DFT results

With r²SCAN+rVV10, we obtain for β-indium(III) selenide a computed excess of a free layer's least direct gap over its band gap of 0.24 eV, a depth of a free layer's highest filled level below the vacuum's of 6.54 eV, a step in the vacuum level across a free layer of 0.00 eV, a computed excess of a free layer's band gap over the crystal's of 0.51 eV and a net moment of a free layer of 0 μB per nm².
With HSE06+D3, we obtain for GaSe [C2/m] an energy above competing phases of 45 meV/atom.
Calculations on intermetallic NbNiGa [F4̄3m] with HSE06 yield a computed least direct gap of 0.21 eV.
With r²SCAN, we obtain for Ti₄VO₅ (titanium vanadium oxide) [C2/m] a largest atomic moment of 1.31 μB and a size of the spin polarisation at Fermi level of 0.0 %.
Calculations on intermetallic Mg₂Ru₃CuSn₂ [P4̄m2] with a learned potential, on a structure that the potential relaxed and DFT didn't yield a volume by a learned potential, on a structure that it relaxed and DFT didn't of 15.38 Å³ per atom, a formation energy by a learned potential, on a structure that it relaxed and DFT didn't of -0.184 eV per atom and an energy above rivals by a learned potential, on a structure that it relaxed and DFT didn't of -7 meV per atom.
With r²SCAN+U, we obtain for orthorhombic perovskite NaCoF₃ an energy of formation of -2.63 eV per atom.
Calculations on ZnSnAsP [I212121] with r²SCANh yield a volume of 23.8 Å³ per atom.
With r²SCAN, we obtain for intermetallic TiZn₃Ga₂ [P4/mmm] an energy of formation of -0.26 eV per atom.
In experiments on SnSe2 (P-3m1), the formation enthalpy is -120 kJ/mol (298 K, thermochemical tables). Calculations on CdI2-type tin diselenide with r²SCAN+rVV10 yield an energy of formation of -0.44 eV per atom.
Calculations on Ti5Al2C3 [R-3m] with r²SCAN yield a shear modulus of 132 GPa and a Young's modulus of 310 GPa.
Calculations on Sr₂MnWO₆ (strontium manganese tungsten oxide) [R3̄] with r²SCAN yield an energy of formation of -2.79 eV per atom.
Calculations on AgHgSBr [P3₁] with r²SCAN+rVV10 yield a net moment of 0.00 μB per atom.
Calculations on TlGa₄P₅ (thallium gallium phosphide) [I4̄] with r²SCAN+rVV10 yield a net moment of 0.00 μB per atom.
Calculations on spinel cobalt rhodite with PBE yield a volume of 11.2 Å³ per atom.
Calculations on Cs₂LiGdI₆ (cesium lithium gadolinium iodide) [R3̄m] with PBE yield an energy of formation of -1.47 eV per atom.
Calculations on KOsO2F2 [I4/mcm] with r²SCAN+rVV10 yield a density of 5.72 g/cm³, an energy above competing phases of -4 meV/atom, a cohesive energy of 4.81 eV/atom and a states at Fermi level of 0.23 per eV per atom.
With HSE06, we obtain for ScCrN2 [C2/c] a computed least direct gap of 2.74 eV.
With HSE06, we obtain for CsRbV₂H₆ (cesium rubidium vanadium hydride) [P6̄m2] a computed least direct gap of 3.68 eV.
With r²SCAN+rVV10, we obtain for AgRhP₂S₆ [P3̄1c] a volume of 20.1 Å³ per atom.
With r²SCAN, we obtain for KGaH₂ (potassium gallium hydride) [Cmcm] an energy of formation of -0.31 eV per atom.
With HSE06, we obtain for LiRaTeF [P4/nmm] a computed least direct gap of 3.41 eV, a density of 6.02 g/cm³ and an energy above competing phases of 61 meV/atom.
With LAK, we obtain for SrCaSi [Pnma] an energy of formation of -0.47 eV per atom.
Calculations on K₅Ag₂Se₂Cl₃ [I4/mmm] with rev-vdW-DF2 yield a volume of 28.6 Å³ per atom.
Calculations on Rb₂BaTa₂O₇ (rubidium barium tantalum oxide) [I4/mmm] with r²SCAN yield an energy of formation of -2.97 eV per atom.